Calculated properties

Calculations on Lu<sub>2</sub>Mg<sub>17</sub> (R-3m) with r2SCAN yield a net magnetic moment of 0.0 μB/atom. Calculations on Sr3CaB8O16 (P-1) with r2SCAN yield a density of 3.44 g/cm³, an energy above competing phases of 18 meV/atom and a cohesive energy of 6.57 eV/atom. With r2SCAN+rVV10, we obtain for LaYOSe<sub>2</sub> (P2<sub>1</sub>/m) a density of 5.44 g/cm³, an energy above competing phases of 26 meV/atom and a cohesive energy of 6.25 eV/atom. Calculations on tetragonal strontium magnesium molybdate with r2SCAN+rVV10 yield a net magnetic moment of 0.0 μB/atom. Calculations on Ag<sub>2</sub>VO<sub>4</sub> (C2/m) with r2SCAN yield a volume of 14 Å³/atom. Calculations on RbEuBi (P4/nmm) with r2SCAN+rVV10 yield a formation energy of -0.8 eV/atom. Calculations on L21 Co<sub>2</sub>TaGa with r2SCAN yield a volume of 13 Å³/atom. When it is measured, the volume is 12.99 Å³/atom (diffraction). Calculations on Cs2MnZnAs2 (Pccm) with r2SCAN+rVV10 yield a formation energy of -0.6 eV/atom.